DFT results

Experiment gives BaWO4 (I41/a) a = 5.614, c = 12.715 Å (tetragonal). scheelite-type barium tungstate was studied in HSEsol, where its length of lattice vector a equals 5.598 Å and its cell parameter along the c axis equals 12.492 Å.
Experiment gives AlTi4N3 (P63/mmc) a = 2.988, c = 23.372 Å (Rietveld refinement of neutron and X-ray powder diffraction). Within LDA, hexagonal aluminum titanium nitride AlTi<sub>4</sub>N<sub>3</sub> (P6<sub>3</sub>/mmc) is found to have a length of lattice vector a of 2.939 Å and a cell parameter along the c axis of 23.063 Å.
Experiment gives Nb4AlC3 (P63/mmc) a = 3.123, c = 24.109 Å (413 MAX phase). Within r2SCANh, hexagonal niobium aluminum carbide Nb<sub>4</sub>AlC<sub>3</sub> (P6<sub>3</sub>/mmc) is found to have a length of lattice vector a of 3.137 Å and a cell parameter along the c axis of 24.181 Å.
In the lab, MnWO4 (P2/c) shows a = 4.824, b = 5.75, c = 4.99 Å (on the paper's own axes). Within PBE0, MnWO4 (manganese(II) tungstate) (#13) is found to have a length of lattice vector a of 4.825 Å, a b lattice parameter of 5.788 Å, a cell parameter along the c axis of 4.981 Å and an angle β between lattice vectors a and c of 91.12 degrees.